When SrRuO3 [P63mc] (at 15 GPa) is calculated with vdW-DF2, the calculated VBM–CBM gap is 0.00 eV. As measured, SrRuO3 (phase not stated) at ambient pressure has a band gap of 0 eV (metallic, no gap).
When CoPt2Ni3 [Pmmm] (at 4 GPa) is calculated with DFT (LDA), the density of states within about 0.2 eV of the Fermi energy is 1.440 states/eV per atom, the spin polarisation in the vicinity of the Fermi level is -51.54 % and the maximum spin magnetic moment on a single atom is 1.780 μ_B.
We ran LDA (VWN) on NTe [Cmcm] (started as P21/c) (remark: doubtful: it includes the strain energy of another functional's geometry) and found that its total energy with respect to the Cmcm structure is -1.83 meV per atom.
When AuSnSb [P3m1] is calculated with PET-OMAD-S (machine-learned potential), the arithmetic mean of the Voigt and Reuss shear moduli is 10.24 GPa, the Hill-averaged Young's modulus is 28.99 GPa, the total energy with respect to the P-43m structure is -26.27 meV per atom, the ν_VRH is 0.415, the polycrystalline longitudinal sound velocity is 2.666 km/s and the aggregate shear-wave velocity V_S is 1.016 km/s.
When CaMg5Se6 [C2/m] is calculated with PET-MAD-S 1.6 (machine-learned potential), the minimum optical phonon frequency ω_min at the Γ point (imaginary modes negative) is 96.41 1/cm.
We ran r²SCAN+D3(BJ) on CF4 [Cmc2_1] (at 1 GPa) and found that its volume per atom is 11.4 Å3/atom. In experiments on CF4 (C2/c) at ambient pressure, the volume is 13.28 Å³/atom (diffraction).
When La2RhIn8 [P4/mmm] (+2.25% shear strain between [001] and [110]) is calculated with DFT-r2SCAN, the density of states within about 0.4 eV of the Fermi energy is 0.395 states/eV per atom, the strain energy per atom is 1.437 meV per atom and the shear stress τ is 0.802 GPa.
When MgAl2SnO6 [P-3m1] is calculated with DFT-r2SCAN, the median energy of optical transitions is 11.04 eV.